{"formula": "FeB-type YPt", "xc": "rVV10", "lattice constant a [Å]": 7.106, "b lattice parameter [Å]": 4.558, "c [Å]": 5.636}
{"formula": "lithiophilite (lithium manganese phosphate)", "xc": "revPBE", "E_form [eV per atom]": -1.99}
{"formula": "monoclinic copper germanium sulfide", "xc": "vdW-DF3-opt2", "calculated minimum direct band gap [eV]": 0.15, "lab value": "band gap 1.59 eV (exciton photoluminescence)"}
{"formula": "alpha-bismuth selenide", "xc": "OFR2", "bulk modulus B [GPa]": 30, "lab value": "bulk modulus 53 GPa (rhombohedral tetradymite, 300 K, high-pressure powder XRD)"}